First-principles data

With PBEsol, we obtain for NpCu4Al8 in I4/mmm a largest spin moment on one atom of 3.629 μB.

Calculations on BaAl2Fe2O7 in P63/m (at 4.5 GPa) with r²SCAN+SOC yield a largest spin moment on one atom of 4.147 μB and a largest orbital moment on one atom, in size of 0.012 μB.

With r²SCAN+rVV10, we obtain for orthorhombic Ca$_2$CoCuO$_4$ in Cmmm, #65 (remark: doubtful) a largest spin moment on one atom of 2.415 μB.

Calculations on trigonal BaSrCo$_4$O$_8$ in P$\bar{3}$, #147 (+3% uniaxial strain along [0001]) with LDA+U yield a largest spin moment on one atom of 2.526 μB.

Calculations on trigonal MnRe$_2$O$_8$ in P$\bar{3}$m1, #164 with PBEsol (remark: not the ground state) yield a largest spin moment on one atom of 4.649 μB.

Calculations on RbCrSe2 in R-3m with HSE06 yield a largest spin moment on one atom of 3.179 μB.

Calculations on cubic LaFe$_7$O$_{12}$ in Im$\bar{3}$, #204 with MS-PBEl yield a largest spin moment on one atom of 2.742 μB.

With optPBE-vdW, we obtain for rhombohedral NaNdO$_2$ in R$\bar{3}$m, #166 (at 6 GPa) (remark: doubtful: the cells may be in different spin or electronic states, so their differences needn't come from the stated change) a largest spin moment on one atom of 2.833 μB.

Calculations on rhombohedral PbFeC$_2$O$_6$ in R$\bar{3}$m, #166 with LAK yield a largest spin moment on one atom of 3.690 μB.

With HSE06, we obtain for tetragonal YLuCr$_2$O$_8$ in I$\bar{4}$m2, #119 (spins alternating (001) planes) a largest spin moment on one atom of 0.994 μB.

With MS-PBEl, we obtain for rhombohedral MnCr$_2$SiSe$_6$ in R3, #146 (+2% biaxial strain in the (0001) plane) a largest spin moment on one atom of 4.376 μB.

Calculations on orthorhombic MnPb$_4$ in Fmmm, #69 (+1% biaxial strain in the (001) plane) with r2SCAN (remark: not the ground state) yield a largest spin moment on one atom of 3.955 μB, an energy relative to the unstrained cell of 1.499 meV/atom and a mean in-plane stress, positive in tension of 0.969 GPa.

With r2SCAN, we obtain for orthorhombic Cd$_2$FeHgTe$_4$ in Pmm2, #25 (+2.25% uniaxial strain along [010]) a largest spin moment on one atom of 3.436 μB, an energy relative to the unstrained cell of 2.208 meV/atom and a uniaxial stress, positive in tension of 0.938 GPa.

Calculations on monoclinic RhAgP$_2$O$_8$ in C2/m, #12 (+1% biaxial strain in the (001) plane) with HSE06 yield a largest spin moment on one atom of 0.640 μB.

With rVV10, we obtain for rhombohedral NpO$_2$F$_2$ in R$\bar{3}$m, #166 a largest spin moment on one atom of 0.785 μB.

With r2SCAN, we obtain for Cu3Au-type Ni$_3$In (spins alternating (111) planes) a largest spin moment on one atom of 0.007 μB.

With PBEsol, we obtain for monoclinic SrCuCrS$_3$ in P2$_1$/m, #11 (spins parallel) a largest spin moment on one atom of 2.795 μB.

With HSE06, we obtain for orthorhombic CsNpAgS$_3$ in Cmcm, #63 (+2.4% biaxial strain in the (001) plane) a largest spin moment on one atom of 2.937 μB.

Calculations on cubic Ni$_2$GeO$_4$ in Fd$\bar{3}$m, #227 with WC yield a largest spin moment on one atom of 1.545 μB. Experiment gives it an ordered moment of 2.2 μB (cubic, for Ni, 4.2 K).

Calculations on melilite-type Sr$_2$CoGe$_2$O$_7$ with r2SCAN yield a largest spin moment on one atom of 2.650 μB. As measured, Sr2CoGe2O7 (P-421m) has an ordered moment of 2.81 μB (for Co, 2.5 K, neutron powder diffraction).

Calculations on Ag3VSe4 in Imm2 with HSE06 yield a largest spin moment on one atom of 1.013 μB.

Calculations on layered LiCrO2 in R-3m (+1.6% uniaxial strain along [0001]) with PBEsol (remark: not the ground state) yield a largest spin moment on one atom of 2.806 μB, an energy relative to the unstrained cell of 1.133 meV/atom and a uniaxial stress, positive in tension of 3.034 GPa. Experimentally, unstrained LiCrO2 (R-3m) has an ordered moment of 2.68 μB (for Cr, give or take 0.13).

With r2SCAN, we obtain for Cs2UI6 in P-3m1 a largest spin moment on one atom of 2.218 μB.

Calculations on Au2MnSiSe4 in I-42m with r2SCAN yield a largest spin moment on one atom of 4.387 μB.